Formula & Symmetry & observed & Functional & Result \\
\hline
AgK₂RbO₂ & #58 & - & HSE & calculated least direct gap 3.00 eV; density 3.51 g/cm³ \\
TlCrCl3 & P21/c & - & r²SCAN+U+rVV10 & net moment 0.0 μB per atom \\
MoFeKO₅ & #46 & - & r²SCAN+U & energy of formation -1.9 eV per atom \\
Al₂Pt₄Y & #136 & - & GGA-PBE & net moment 0.0 μB per atom \\
Nb₃Si & #62 & Nb3Si (Pm-3n): band gap = 0 eV (a metal, no gap) & r²SCAN & calculated band gap 0.0 eV \\
MnBaLiO₄ & #173 & - & GGA-PBE & density 4.04 g/cm³; energy above competing phases 15 meV/atom; cohesive energy 5.01 eV/atom \\
CdLi₂Cl₄ & #65 & - & r²SCAN+rVV10 & density 3.15 g/cm³; energy above competing phases 15 meV/atom; cohesive energy 3.21 eV/atom \\
TcNbCrO₆ & #102 & - & a test of r²SCAN+U's magnetic order (no splitting calculated) & mean altermagnetic splitting in HSE06 0.000 eV \\
YHS & #194 & - & HSEsol & volume 15 Å³ per atom \\
Ir₂RhMnSi₂ & #31 & - & r²SCAN & net moment 0.7 μB per atom \\
NpTe₂ & #129 & - & r²SCAN+rVV10 & density 9.09 g/cm³; energy above competing phases -43 meV/atom; cohesive energy 4.53 eV/atom; states at Fermi level 0.20 per eV per atom \\
SmHg3 & Pm-3m & - & r²SCAN & energy of formation -0.4 eV per atom \\